First-principles data

ordered Sr0.5Ca0.5 (#123) by r²SCAN (remark: without LO-TO splitting) -> top zone-centre optical mode 137 1/cm
cubic nickel monoxide by GGA-PBEsol (remark: doubtful; without LO-TO splitting) -> top zone-centre optical mode 355 1/cm [lab value: highest zone-centre phonon = 399 cm⁻¹ (at room temperature, by infrared reflectivity, on a single crystal)]
SnSi2 (#119) by r²SCAN (remark: without LO-TO splitting) -> top zone-centre optical mode 444 1/cm
rock-salt hafnium mononitride, (001) biaxial strain, ε = +2.4% by PET-OMat-S (machine-learned potential) (remark: without LO-TO splitting) -> top zone-centre optical mode 494 1/cm
Li2MnO2 (P-3m1), +1.5% uniaxial strain along [0001] by rigid-ion Morse (force field) (remark: without LO-TO splitting) -> top zone-centre optical mode 627 1/cm
yttrium orthoferrite (#221) by GGA-PBE (remark: without LO-TO splitting) -> top zone-centre optical mode 699 1/cm
RbMg2AsSe (I-4m2), -0.5% biaxial strain in the (001) plane by PET-OMAD-S+D3(BJ) (machine-learned potential) (remark: without LO-TO splitting) -> top zone-centre optical mode 331 1/cm
Si2GeN4 (#11), +1% [010] uniaxial strain by GFN1-xTB (tight binding) (remark: without LO-TO splitting) -> top zone-centre optical mode 855 1/cm
ordered Cd0.25Hg0.75Te (#115), shear strain of +1.5% between the [100] and [001] directions by GGA-PBEsol (remark: without LO-TO splitting) -> top zone-centre optical mode 145 1/cm
MgCdAl4O8 (#216) by MACE-MPA-0 (machine-learned potential) (remark: without LO-TO splitting) -> top zone-centre optical mode 791 1/cm
niobium diselenide, two-dimensional crystal, biaxial strain ε∥ = -1.2% by SevenNet-0 (machine-learned potential) (remark: without LO-TO splitting) -> top zone-centre optical mode 274 1/cm
ordered ZnSe0.5Te0.5 (#156) by AM05 (remark: without LO-TO splitting) -> top zone-centre optical mode 211 1/cm
Ge3Sn (P-3m1), -0.8% biaxial strain in the (0001) plane by SevenNet-l3i5 (machine-learned potential) (remark: without LO-TO splitting) -> top zone-centre optical mode 220 1/cm
layered hexagonal AlN (P63/mmc), +1.5% biaxial strain in the (10-10) plane by r²SCAN (remark: without LO-TO splitting) -> top zone-centre optical mode 704 1/cm [lab value: AlN (F-43m): highest zone-centre phonon = 646 cm⁻¹ (film, infrared spectroscopic ellipsometry)]
titanium monosilicide (#65), shear strain of +2.25% between the [010] and [001] directions by PET-OMAD-S (machine-learned potential) (remark: without LO-TO splitting) -> top zone-centre optical mode 369 1/cm
NbRu (P4/mmm) by GGA-PBEsol (remark: without LO-TO splitting) -> top zone-centre optical mode 159 1/cm